Calculated properties

| crystal | symmetry | system | method | remark | result | experimental value |
|---|---|---|---|---|---|---|
| T2 phase W5B2Si | - | - | GGA-PBEsol | - | formation energy -0.3 eV per atom | - |
| Ge3Si | C2/m | -1% biaxial strain in the (001) plane | PET-MAD-S 1.6 (machine-learned potential) | - | volume 22 Å³ per atom | - |
| rhombohedral AgLaNCl | R3m, rhombohedral | - | GGA-PBE | - | hole mass (harmonic mean over directions) 1.113 m_e | - |
| monoclinic CrVPt2Cd2 | Cm, monoclinic | - | GGA-PBE | - | mean distance from the V site to its 10 nearest neighbours 2.943 Å | - |
| rhombohedral Y2Hf3C4P | R3m, rhombohedral | - | PET-MAD-S 1.6 (machine-learned potential) | - | volume 15 Å³ per atom | - |
| monoclinic ordered MoS0.5SeTe0.5 | Pm, monoclinic | -1% uniaxial strain along [010] | r2SCAN meta-GGA | - | calculated band gap 0.7 eV | - |
| trigonal Cd2HgTe3 | P3m1, trigonal | - | GGA-PBEsol | - | lattice constant a 4.600 Å; lattice constant c 11.25 Å; density 6.509 g/cm³; mean distance to the nearest neighbour 2.814 Å | - |
| orthorhombic ordered GeIn0.5Ga1.5S4 | C222, orthorhombic | on the lattice of Ge2BiGa3S8 | GGA-PBE | - | mean distance to the nearest neighbour 2.481 Å; mean distance from the In site to its 6 nearest neighbours 2.670 Å | - |
| Al4B3P7 | Cm | - | PET-OMat-S+D3(BJ) (machine-learned potential) | without LO-TO splitting | highest zone-center phonon 717 cm⁻¹ | - |
| orthorhombic TaWCr2P4 | Amm2, orthorhombic | +2.25% shear strain between [100] and [010] | optB88-vdW | - | density of states within about 0.2 eV of the Fermi level 0.435 states/eV per atom; energy relative to the unstrained cell 3.777 meV/atom; shear stress 3.836 GPa | - |
| orthorhombic HfMoTi2O8 | C222, orthorhombic | - | TPSS | - | magnetic moment 0.2 μB per atom | - |
| SrPbGeO4 | P212121 | +2.25% biaxial strain in the (010) plane | GGA-PBE | doubtful | hole mass (harmonic mean over directions) 2.157 m_e | - |
| orthorhombic AuSn2Sb2 | C222, orthorhombic | - | SevenNet-l3i5 (machine-learned potential) | - | volume 27 Å³ per atom | - |
| layered lithium cobalt oxide | R-3m, rhombohedral | +3% biaxial strain in the (0001) plane | GGA-PBE | without LO-TO splitting | highest zone-center phonon 545 cm⁻¹ | unstrained LiCoO2 (rhombohedral layered, R-3m): highest zone-centre phonon = 595 cm⁻¹ (Raman spectroscopy) |
| tetragonal Ag3In2Sn | P4/mmm, tetragonal | +1.5% uniaxial strain along [100] | GGA-PBEsol | doubtful | energy relative to the unstrained cell 0.546 meV/atom | - |
| beta-antimony tetroxide | - | - | PET-OMat-S+D3(BJ) (machine-learned potential) | - | volume 13 Å³ per atom | volume = 12.66 Å³/atom (diffraction) |